Crystal & Space group & Case & Theory & Remark & Result & observed \\
\hline
manganese nickel fluoride (MnNi$_3$F$_8$) & P2/m, no. 10 & - & DFT (PBEsol) & - & maximum atom-resolved spin moment 4.401 Bohr magnetons & - \\
GeSi$_5$N$_8$ & Pm, no. 6 & -2.4% biaxial strain in the (010) plane & DFT-LDA & doubtful & E$_{strained}$ − E$_{unstrained}$ 21.31 meV/atom & - \\
Ge$_3$S$_4$Se$_2$ & - & nanosheet & HSE06@PBE & - & calculated band gap E$_g$ 0.76 eV & - \\
Zn$_2$SeTe & R3m, no. 160 & - & GW (G₀W₀@PBE) & - & calculated band gap E$_g$ 1.45 eV & ZnSe0.5Te0.5 (alloy, F-43m): band gap 2.3 eV \\
Fe-Co-Ni compound Fe$_2$CoNi & P4/mmm, no. 123 & -2.25% biaxial strain in the (001) plane & DFT (PBE) & - & out-of-plane strain normal to (001) 4.300 % & - \\
RbOH & Cmcm & +2% biaxial strain in the (001) plane & DFT (PBE) & - & E$_{strained}$ − E$_{unstrained}$ 0.651 meV/atom; mean in-plane normal stress in the tension-positive convention 0.446 GPa & - \\
TiN & Fm-3m & at 9 GPa & DFT (PBEsol) & - & lattice parameter along the a axis 4.165 Å; density ρ 5.687 g/cm³; mean NN distance 2.083 Å & TiN (NaCl type (B1), Fm-3m) at ambient pressure: a = 4.225 Å; TiN (face-centred cubic, Fm-3m) at ambient pressure: density 5.4 g/cm³ (298 K) \\
RbSr2AsI2 & P-6m2 & - & HSE06@PBE & - & calculated band gap E$_g$ 1.51 eV & - \\
InAg$_2$SbO$_5$ & P4mm, no. 99 & - & DFT (PBE) & - & electronic density of states near the Fermi level (within about 0.2 eV) 0.526 states/eV per atom & - \\
LiSbHf$_2$O$_6$ & I-42m, no. 121 & at 8 GPa & DFT (PBEsol) & - & lattice parameter along the a axis 5.467 Å; c-axis lattice parameter 8.066 Å; density ρ 8.012 g/cm³; mean NN distance 2.102 Å; shortest Li–X distance (X in the first shell) 2.501 Å; longest Li bond length in the first coordination shell 2.734 Å & - \\
Sr2TiNbO6 & P4/mmm & - & DFT (PBEsol) & - & density ρ 5.509 g/cm³; mean NN distance 2.139 Å; lattice parameter along the a axis 5.592 Å; c-axis lattice parameter 3.971 Å; mean distance between the niobium site and the 6 closest atoms 1.986 Å & - \\
GaGe$_2$SbTe$_5$ & P3m1, no. 156 & -0.75% biaxial strain in the (0001) plane & rVV10 & - & out-of-plane strain normal to (0001) 0.878 % & - \\
CdI2-type PtSe$_2$ & - & at 2 GPa & PBE+D3(BJ) & - & lattice parameter along the a axis 3.759 Å; c-axis lattice parameter 4.712 Å; density ρ 10.17 g/cm³; mean NN distance 2.518 Å; shortest Pt–X distance (X in the first shell) 2.518 Å; longest Pt bond length in the first coordination shell 2.518 Å & PtSe2 (1T, P-3m1) at ambient pressure: a = 3.728, c = 5.081 Å; PtSe2 (P-3m1) at ambient pressure: density 9.53 g/cm³ \\
SnGeSeTe & - & nanosheet, -0.8% uniaxial strain in its plane, at right angles to a shortest lattice vector & DFT-LDA & - & lattice parameter along the a axis 4.161 Å; unit-cell parameter b 4.433 Å; mean NN distance 2.681 Å; thickness excluding van der Waals radii 2.815 Å; shortest Se–X distance (X in the first shell) 2.660 Å; longest Se bond length in the first coordination shell 2.676 Å & - \\
zinc hafnium tin nitride (Zn$_2$HfSnN$_4$) & Pc, no. 7 & +0.75% uniaxial strain along [010] & DFT (PBE) & - & lattice parameter along the a axis 5.482 Å; unit-cell parameter b 6.841 Å; c-axis lattice parameter 5.918 Å; density ρ 7.243 g/cm³; mean NN distance 2.072 Å; shortest N–X distance (X in the first shell) 2.060 Å & - \\
molybdenum nickel silicide (MoNiSi) & F-43m, no. 216 & on the lattice of NbNiSi & DFT (PBEsol) & - & net spin moment 0.50 μB/atom & - \\
magnesium lead nitride (MgPbN$_2$) & R-3m, no. 166 & - & DFT (PBEsol) & doubtful: the gap is so narrow that the bands may be inverted & harmonic average of the effective mass of holes over crystal directions 0.633 m_e & - \\
W3MoSe4Te4 & Cm & +1.6% biaxial strain in the (100) plane & HSE06@PBE & - & calculated band gap E$_g$ 0.99 eV & - \\
NaLaHf2O6 & P4/mmm & - & HSE06 hybrid DFT & - & calculated band gap E$_g$ 5.08 eV & - \\
CoCuAl2 & P-6m2 & - & PET-OMat-S (machine-learned potential) & - & compression modulus 130 GPa & - \\
molybdenum chromium sulfide (MoCrS$_4$) & P-6m2, no. 187 & - & PBE+D3(BJ) & doubtful: the gap is so narrow that the bands may be inverted & harmonic average of the effective mass of holes over crystal directions 1.095 m_e & - \\
hexagonal Rb3Sb & P63/mmc & - & HSE06@PBE & - & calculated smallest direct gap 0.746 eV & Rb3Sb (β, Fm-3m): band gap 1.0 eV \\
HfNb2CN2 & P-3m1 & - & PET-OMat-S (machine-learned potential) & without LO-TO splitting & highest phonon wavenumber at q = 0 (without LO–TO splitting) 633 1/cm & - \\
Ge2BiSb3Te8 & Cm & - & rev-vdW-DF2 & - & calculated band gap E$_g$ 0.00 eV & - \\
Si$_2$CGe & Cm, no. 8 & +1% uniaxial strain along [100] & DFT (PBE) & - & electronic density of states near the Fermi level (within about 0.4 eV) 0.183 states/eV per atom; E$_{strained}$ − E$_{unstrained}$ 0.800 meV/atom; uniaxial stress (tension positive) 1.693 GPa & - \\
MgHfSi & P63/mmc & - & MACE-MPA-0 (machine-learned potential) & - & Hill shear modulus 61.67 GPa; aggregate Young's modulus Y (VRH) 155.7 GPa; c$_{11}$ 172.4 GPa; c$_{12}$ 72.83 GPa; c$_{13}$ 81.85 GPa; c$_{33}$ 162.8 GPa & - \\
Zr2GeSiO8 & R3m & at 3 GPa & DFT (PBE) & - & lattice parameter along the a axis 5.891 Å; c-axis lattice parameter 28.98 Å; density ρ 2.352 g/cm³; mean NN distance 1.719 Å; shortest Si–X distance (X in the first shell) 1.622 Å; longest Si bond length in the first coordination shell 1.628 Å & - \\
Zr$_4$Hf$_3$C$_2$N$_5$ & I4mm, no. 107 & +0.8% biaxial strain in the (001) plane & DFT (PBEsol) & - & electronic density of states near the Fermi level (within about 0.4 eV) 0.266 states/eV per atom; E$_{strained}$ − E$_{unstrained}$ 2.761 meV/atom; mean in-plane normal stress in the tension-positive convention 4.860 GPa & - \\
Y2MnCoO6 & P-6m2 & - & DFT (PBE) & not the ground state & net spin moment 0.57 μB/atom & - \\
1T-SnSe2 & P-3m1 & -2.25% uniaxial strain along [0001] & MACE-MPA-0+D3(BJ) (machine-learned potential) & - & V/N 25.3 Å3/atom & unstrained SnSe2 (P-3m1): volume 25.64 Å³/atom (diffraction) \\
manganese nickel fluoride (MnNiF$_4$) & P4/nbm, no. 125 & - & DFT (PBEsol) & - & ΔE$_f$ -1.81 eV/atom & - \\
scandium gallium nitride (ScGaN$_2$) & Fd-3m, no. 227 & - & DFT-LDA & doubtful: it includes the strain energy of another functional's geometry & ΔE$_f$ -1.34 eV/atom & - \\